{"formula": "triclinic Fe5(PO4)4", "sg": "P-1", "xc": "PBEsol+DMFT at 600 K with no U on the anions", "remark": "with a gap that is probably too wide", "E(α = 5 μm⁻¹) in DMFT (insulator) [eV]": 5.3, "α(633 nm) from DMFT [per μm]": 0.0, "reflectance at a wavelength of 633 nm from dynamical mean-field theory [%]": 7, "solar-weighted absorptance of the 200-nm-thick insulator film from dynamical mean-field theory [%]": 0.00}
{"formula": "cubic Mg6FeO8", "sg": "Fm-3m", "xc": "PBEsol+DMFT at 600 K with no U on the anions", "E(α = 5 μm⁻¹) in DMFT (insulator) [eV]": 2.8, "α(633 nm) from DMFT [per μm]": 0.8, "reflectance at a wavelength of 633 nm from dynamical mean-field theory [%]": 14, "E_g (paramagnetic, DMFT optics) [eV]": 0.7, "solar-weighted absorptance of the 200-nm-thick insulator film from dynamical mean-field theory [%]": 26}
{"formula": "monoclinic nickel pyrovanadate (Ni2V2O7)", "sg": "P21/c", "xc": "r2SCAN+DMFT at 600 K with no U on the anions", "E(α = 5 μm⁻¹) in DMFT (insulator) [eV]": 2.9, "solar-weighted absorptance of the 200-nm-thick insulator film from dynamical mean-field theory [%]": 8, "α(633 nm) from DMFT [per μm]": 0.0, "reflectance at a wavelength of 633 nm from dynamical mean-field theory [%]": 17, "E_g (paramagnetic, DMFT optics) [eV]": 2.8}
{"formula": "sarcopside-type Ni3(PO4)2", "sg": "P21/c", "experimental value": "band gap = 4.74 eV (powder, diffuse reflectance)", "xc": "r2SCAN+DMFT at 600 K with no U on the anions", "E(α = 5 μm⁻¹) in DMFT (insulator) [eV]": 5.8, "DMFT solar absorptance of a 200 nm film [%]": 0.0, "α(633 nm) from DMFT [per μm]": 0.0, "reflectance at a wavelength of 633 nm from dynamical mean-field theory [%]": 7, "E_g (paramagnetic, DMFT optics) [eV]": 4.8}
{"formula": "HgFe2(AsO4)2(OH)2", "sg": "P21/c", "xc": "PBEsol+DMFT at 600 K with no U on the anions", "E(α = 5 μm⁻¹) in DMFT (insulator) [eV]": 3.5, "α(633 nm) from DMFT [per μm]": 0.5, "reflectance at a wavelength of 633 nm from dynamical mean-field theory [%]": 12, "E_g (paramagnetic, DMFT optics) [eV]": 1.4, "solar-weighted absorptance of the 200-nm-thick insulator film from dynamical mean-field theory [%]": 14}
{"formula": "CaLaCrTiO6", "sg": "Pc", "xc": "r2SCAN+DMFT at 600 K with no U on the anions", "E(α = 5 μm⁻¹) in DMFT (insulator) [eV]": 2.7, "solar-weighted absorptance of the 200-nm-thick insulator film from dynamical mean-field theory [%]": 14, "α(633 nm) from DMFT [per μm]": 0.0, "reflectance at a wavelength of 633 nm from dynamical mean-field theory [%]": 17, "E_g (paramagnetic, DMFT optics) [eV]": 2.0}
{"formula": "tetragonal Ba2MnO4", "sg": "I4/mmm", "xc": "r2SCAN+DMFT at 600 K with no U on the anions", "E(α = 5 μm⁻¹) in DMFT (insulator) [eV]": 1.8, "solar-weighted absorptance of the 200-nm-thick insulator film from dynamical mean-field theory [%]": 47, "α(633 nm) from DMFT [per μm]": 6.4, "reflectance at a wavelength of 633 nm from dynamical mean-field theory [%]": 21}
{"formula": "monoclinic FeV2O6", "sg": "C2/c", "xc": "PBEsol+DMFT at 600 K with no U on the anions", "E(α = 5 μm⁻¹) in DMFT (insulator) [eV]": 2.1, "α(633 nm) from DMFT [per μm]": 3.6, "reflectance at a wavelength of 633 nm from dynamical mean-field theory [%]": 20, "E_g (paramagnetic, DMFT optics) [eV]": 1.0, "solar-weighted absorptance of the 200-nm-thick insulator film from dynamical mean-field theory [%]": 50}